Calculated properties

We ran r2SCAN on B2 Bi5 Ga2 In1 [R3m] (remark: without LO-TO splitting) and found that its highest phonon wavenumber at q = 0 (without LO–TO splitting) is 463 1/cm. When Cs1 O3 Rb1 Sn2 [R-3m] (-1.6% biaxial strain parallel to (10-10)) is calculated with LDA (remark: without LO-TO splitting), the highest phonon wavenumber at q = 0 (without LO–TO splitting) is 683 1/cm. When Al2 As3 Bi1 Ga2 [Fmm2] is calculated with PET-MAD-S 1.6 (machine-learned potential) (remark: without LO-TO splitting), the highest phonon wavenumber at q = 0 (without LO–TO splitting) is 352 1/cm. We ran HSE06 on WAlO4 [Cmmm] (-4.5% uniaxial strain along [001]) (remark: without LO-TO splitting) and found that its highest phonon wavenumber at q = 0 (without LO–TO splitting) is 915 1/cm. We ran LDA on β-Sn (+1% biaxial strain parallel to (110)) (remark: without LO-TO splitting) and found that its highest phonon wavenumber at q = 0 (without LO–TO splitting) is 134 1/cm. As measured, unstrained Sn (beta-Sn, body-centred tetragonal, I41/amd) has a highest zone-centre phonon of 125.1 cm⁻¹ (300 K, Raman scattering). When Ga2 Mn1 V1 [F-43m] is calculated with PBEsol (remark: without LO-TO splitting), the highest phonon wavenumber at q = 0 (without LO–TO splitting) is 264 1/cm. We ran PBEsol on Sr4S3O [C2/m] (remark: without LO-TO splitting) and found that its highest phonon wavenumber at q = 0 (without LO–TO splitting) is 303 1/cm. When Al1 Au1 S3 Sr1 [Cmcm] is calculated with PBEsol (remark: without LO-TO splitting), the highest phonon wavenumber at q = 0 (without LO–TO splitting) is 393 1/cm.